Computed values

RuHf2Mg3 in No. 123
functional: DFT-r2SCAN
ΔHf: -0.16 eV per atom

α-cristobalite GeO2 in P41212, +1% biaxial strain in the (110) plane
functional: DFT-r2SCAN
remark: without LO-TO splitting
highest optical phonon frequency at Γ: 950 cm⁻¹
experiment: unstrained GeO2 (rutile, P42/mnm): highest zone-centre phonon 870 cm⁻¹ (B2g Raman)

YGaAl2N4 in Pmm2, +3.6% uniaxial strain along [010], other dimensions held
functional: r²SCAN+D3(BJ)-ATM
static dielectric constant κ: 11.1

ordered AlP0.75As0.25 in No. 25
functional: DFT-PBEsol
VRH shear modulus G: 44.11 GPa
VRH Young's modulus: 112.4 GPa
VRH Poisson's ratio: 0.274
empirically estimated Vickers hardness: 6.661 GPa
speed of sound (longitudinal, polycrystalline): 7.219 km/s

RuSc2Mg in No. 123, lattice fixed to that of MgSc2Zr
functional: vdW-DF3-opt2
D(E) averaged from about 0.2 eV below to about 0.2 eV above EF: 0.561 states/eV per atom
⟨vF⟩: 4.367 10⁵ m/s

tetragonal rutile SnO2, under biaxial strain of +0.75% in the (100) plane
functional: DFT-PBEsol
minimum optical phonon frequency ω_min at the Γ point (imaginary modes negative): 106.7 cm⁻¹
mean phonon thermal conductivity κph at a temperature of 300 K: 36.61 W/(m K)
κL (⊥ c, 300 K): 31.20 W/(m K)
lattice thermal conductivity in the c direction at 300 K: 47.42 W/(m K)
isotopically pure lattice thermal conductivity κ_pure at 300 K, averaged over x, y and z: 38.48 W/(m K)
experiment: unstrained SnO2 (P42/mnm): thermal conductivity 30.3 W/(m K) (ceramic, 311 K, 98% SnO2, bulk density 6.62 g/cm3), thermal conductivity 98 W/(m K) (along c, 300 K); unstrained SnO2 (rutile, P42/mnm): thermal conductivity 55 W/(m K) (in the basal plane)

ordered In0.5Ga0.5Te in No. 140
functional: MACE-MPA-0 (machine-learned potential)
atomic volume: 31.4 A^3/atom

MoV7 in No. 139
functional: DFT-r2SCAN
D(E) averaged from about 0.2 eV below to about 0.2 eV above EF: 1.506 states/eV per atom